Calculated properties

At the MS-PBEl level, hexagonal Fe3Ta2V [P6_3/mmc] (remark: doubtful: it includes the strain energy of another functional's geometry) shows a formation energy of -0.18 eV/atom.
At the PBEsol level, monoclinic CoMnNi4 [Pm] shows a volume of 10.6 Å³/atom.
According to PBEsol, Ba2Zn2AsSbF2 [P4mm] has a shear modulus (Hill average) of 24.48 GPa, a Young's modulus (Hill average) of 63.38 GPa, an elastic constant C11 of 102.5 GPa, an elastic constant C12 of 28.11 GPa, an elastic constant C13 of 36.94 GPa and an elastic constant C33 of 62.54 GPa.
At the r²SCAN level, half-Heusler ErNiSb (ε_biax = +1% in the (110) plane) shows a density of states within about 0.2 eV of the Fermi level of 2.019 states/eV per atom, a mean Fermi velocity of 0.168 10⁵ m/s, a spin polarisation near the Fermi level of -99.11 %, a largest spin moment on one atom of 2.943 μB, an energy relative to the unstrained cell of 2.568 meV/atom and a mean in-plane stress, positive in tension of 1.876 GPa.
At the HSE06 level, rhombohedral C5TiV4 [R-3m] (ε_biax = +2% in the (0001) plane) shows a theoretical band gap of 0.00 eV.
At the vdW-DF level, tetragonal Al2Cu2Fe [I4/mmm] shows a density of states within about 0.2 eV of the Fermi level of 0.397 states/eV per atom.
At the LDA level, CsHI2 [I4/mcm] (-0.5% uniaxial strain along [100]) shows a volume of 37.5 Å³/atom.
According to rMS-RPBEl, CoNiAgCu [Pmm2] has a net magnetic moment of 0.60 μB/atom.
At the PBEsol level, monoclinic In2O7Si2 [P2_1/m] (remark: doubtful) shows a hole mass (harmonic mean over directions) of 3.775 m_e.
According to rev-vdW-DF2, monoclinic Br2H2Hf2OTe [Pm] (remark: doubtful) has a hole mass (harmonic mean over directions) of 0.892 m_e.
At the HSE06 level, monoclinic LaLu3O9Y2 [Cm] shows a theoretical band gap of 5.43 eV.
At the SCAN level, cubic Ag3O4P (+1.6% [001] uniaxial strain) shows a volume of 13.5 Å³/atom. In the lab, unstrained Ag3O4P (P-43n) shows a volume of 13.68 Å³/atom (diffraction).
At the r²SCAN level, rhombohedral ordered InAs0.2Sb0.8 [R-3m] (under 6 GPa pressure) shows a lattice constant a of 4.102 Å, a lattice constant c of 51.39 Å, a density of 7.556 g/cm³, a mean distance to the nearest neighbour of 2.898 Å, a shortest distance from Sb to its first shell of neighbours of 2.929 Å and a longest distance from Sb to its first shell of neighbours of 2.981 Å.
According to SCAN0, Sr3IrC3P2N [Pm] has a theoretical band gap of 1.25 eV.
At the r2SCAN+SOC level, tetragonal scheelite BiO4V (ε_biax = +1.6% in the (001) plane) shows a volume of 12.9 Å³/atom. In the lab, unstrained BiO4V (Pbcn) shows a volume of 13.44 Å³/atom (diffraction).
According to r2SCAN+SOC, orthorhombic B2Ga2Ru3 [Cmmm] (+3.6% [001] uniaxial strain) has a density of states within about 0.2 eV of the Fermi level of 0.510 states/eV per atom.
At the r²SCAN level, orthorhombic Co2Ir2Mn3Pt [Fmm2] (in the unit cell of Mn3Co2PtNi2) (remark: doubtful: it relaxed to a cell whose proportions differ from the given one's by over 8%) shows a theoretical band gap of 0.00 eV.
According to r²SCAN, MgZrCoIn [F-43m] (on the lattice of MgZrIrIn) (remark: doubtful) has an elastic constant C11 of 21.99 GPa, an elastic constant C12 of -25.32 GPa and a largest spin moment on one atom of 0.661 μB.
At the EAM (force field) level, Fe2Pt3Pd2 [C2/m] (remark: without LO-TO splitting) shows a highest zone-center phonon frequency of 232 cm-1.
At the BEEF-vdW level, orthorhombic Co2Pd3RuSi3 [Amm2] (remark: doubtful) shows a volume of 13.4 Å³/atom.
According to rev-vdW-DF2, orthorhombic ordered Sn0.25Ge0.125Si0.625 [Amm2] has a theoretical band gap of 0.17 eV.
At the r²SCAN level, trigonal Al3As2P [P-3m1] shows a volume of 17.4 Å³/atom.
According to HSE12, tetragonal ordered Sr0.5Ca0.5B2C2 [I422] has a theoretical band gap of 1.16 eV.
At the r²SCAN level, orthorhombic GaO3Sb [Pnma] shows a volume of 11.5 Å³/atom.
At the PET-OMat-S (machine-learned potential) level, IrCo3Al4 [P4/mmm] shows a shear modulus (Hill average) of 107.1 GPa, a Young's modulus (Hill average) of 269.6 GPa, an elastic constant C11 of 285.7 GPa, an elastic constant C12 of 142.7 GPa, an elastic constant C13 of 128.9 GPa and an elastic constant C33 of 303.1 GPa.
At the r²SCAN level, monoclinic AlGeLiO6Si [P2] (ε_biax = +0.5% in the (010) plane) shows a mean electron effective mass of 0.52 m_e.
According to SevenNet-l3i5 (machine-learned potential), tetragonal Ag12In3Sn [P4/mmm] has a volume of 19.2 Å³/atom.
According to rev-vdW-DF2, Zr2SnS6 [P-3m1] has a mean electron effective mass of 0.53 m_e.
At the AK13 level, triclinic AsSc3Te4Zn [P1] (remark: doubtful) shows a hole mass (harmonic mean over directions) of 3.756 m_e.
At the r²SCAN level, trigonal N2Sc3Sn2Ti [P3m1] (ε_biax = +1.6% in the (0001) plane, all other strains zero) shows a density of states within about 0.2 eV of the Fermi level of 0.408 states/eV per atom, an energy relative to the unstrained cell of 7.931 meV/atom and a mean in-plane stress, positive in tension of 4.668 GPa.
At the r²SCAN level, orthorhombic Ca2Cr3Ni3P6Sr [F222] shows a volume of 16.4 Å³/atom.
At the r²SCAN level, trigonal BiHInRb [P3m1] (remark: doubtful: it includes the strain energy of another functional's geometry) shows a formation energy of -0.34 eV/atom.